Simulation summary

According to optB86b-vdW, rhombohedral BN has a calculated minimum direct energy gap of 4.677 eV. As measured, BN (hexagonal (h-BN), P63/mmc) has a smallest direct gap of 6.4 eV (film, 300 K, photocurrent spectroscopy).
According to HSE06, BaCO3 (R3m) has a calculated minimum direct energy gap of 6.265 eV.
At the PBEsol level, Zn2HfSnO6 (R3) shows a calculated minimum direct energy gap of 2.637 eV.
According to HSEsol, HfZr3O8 (I-42m) has a calculated minimum direct energy gap of 5.772 eV.
At the HSE06@PBE level, wurtzite H4NF (+4.5% [1-100]/[0001] shear strain) shows a calculated minimum direct energy gap of 8.230 eV.
At the revPBE+D3(BJ) level, K4NaAgCl6 (Cmmm) (+3.38% [010]/[001] shear strain) shows a calculated minimum direct energy gap of 3.651 eV.
According to r²SCAN, Al3Sb2Bi (I-4m2) has a calculated minimum direct energy gap of 1.145 eV.
According to HSE06, TiGeSiO6 (P2) has a calculated minimum direct energy gap of 6.093 eV.
According to r2SCANh, BiIn2GaO6 (R3) has a calculated minimum direct energy gap of 3.462 eV.
At the PBEsol level, Hf2SiGeO8 (Pmmm) shows a calculated minimum direct energy gap of 1.635 eV.
According to r²SCAN, tetragonal SrTiO3 (+2% [001] uniaxial strain, lateral dimensions fixed) has a calculated minimum direct energy gap of 2.290 eV. Experiment gives unstrained SrTiO3 (perovskite, I4/mcm) a band gap of 3.26 eV (single crystal, 3 K, optical absorption).
According to PBEsol, InGa2AlP4 (Cm) ((010) plane strained biaxially by -1%) has a calculated minimum direct energy gap of 1.414 eV.
According to PBE0@PBE, CaAg2GeO4 (I-42m) (+2.4% [100] uniaxial strain, lateral dimensions fixed) has a calculated minimum direct energy gap of 2.674 eV.
At the RPBE level, BaCaZr2O6 (Imm2) (using the BaCaTi2O6 cell parameters) shows a calculated minimum direct energy gap of 3.932 eV.
At the PBEsol level, In3P2Sb (I-4m2) (under an applied pressure of 3 GPa) (remark: doubtful: the gap is so narrow that the bands may be crossed or inverted) shows a calculated minimum direct energy gap of 0.097 eV.
According to HSE06, LuSH (P4/nmm) (on the lattice of LaSH) has a calculated minimum direct energy gap of 2.024 eV.
According to HSE06, RbCdF3 (Pm-3m) (on the lattice of RbZnF3) has a calculated minimum direct energy gap of 8.718 eV.
According to HSE06@PBE, HfZr3Se8 (Pmm2) (remark: doubtful: the step to a band edge, which was taken from another method's bands, may not hold here) has a calculated minimum direct energy gap of 1.335 eV.
According to HSE06, Ca6PAs3 (R-3m) has a calculated minimum direct energy gap of 1.521 eV.
At the HSE06@PBE level, a 2D form of SnBiSbS4 shows a calculated minimum direct energy gap of 1.240 eV.
At the HSE06@PBE level, wurtzite MgO (P63mc) ((10-10) plane strained biaxially by -1%) shows a calculated minimum direct energy gap of 5.007 eV. Experiment gives unstrained MgO (magnesia, Fm-3m) a band gap of 7.8 eV.
At the PBEsol+D3 level, lithium formate monohydrate (LiCH3O3) ((001) plane strained biaxially by -1%) shows a calculated minimum direct energy gap of 5.167 eV.
At the GW (G₀W₀@PBE) level, CsSr2AsCl2 (P-6m2) (+2.25% shear strain between [0001] and [1-100]) shows a calculated minimum direct energy gap of 1.081 eV.
At the GLLB-SC level, Li2CdSiO4 (C2/m) ((001) plane strained biaxially by +2.4%) shows a calculated minimum direct energy gap of 4.807 eV.
At the optB88-vdW level, InAlB2N4 (Pm) (+2% biaxial strain in the (010) plane) shows a calculated minimum direct energy gap of 0.508 eV.
According to HSE06@PBE, Mg2SSe (R3m) (under an applied pressure of 3 GPa) has a calculated minimum direct energy gap of 3.778 eV.
According to GW (G₀W₀@PBE), wurtzite SiGe (P63mc) has a calculated minimum direct energy gap of 1.107 eV.
According to r²SCAN, LaScO3 (P3m1) (under an applied pressure of 4 GPa) has a calculated minimum direct energy gap of 4.295 eV. When LaScO3 (Pnma) at ambient pressure is measured, the band gap is 6.0 eV (onset of optical conductivity).
At the BLYP level, B8 MgTe ((10-10) plane strained biaxially by -1%) shows a calculated minimum direct energy gap of 1.539 eV. In experiments on unstrained MgTe (F-43m), the band gap is 3.5 eV (quoted in the Experimental column of Table 1).
According to HSE06@PBE, LaYO3 (P3m1) (-3.6% biaxial strain in the (0001) plane) has a calculated minimum direct energy gap of 6.214 eV.
At the PBE level, Ru4SnSi3 (R3) (using the Ru4GeSi3 cell parameters) (remark: doubtful: the gap is so narrow that the bands may be crossed or inverted) shows a calculated minimum direct energy gap of 0.168 eV.
According to PBE, WCr2Si6 (C222) has a calculated minimum direct energy gap of 0.447 eV.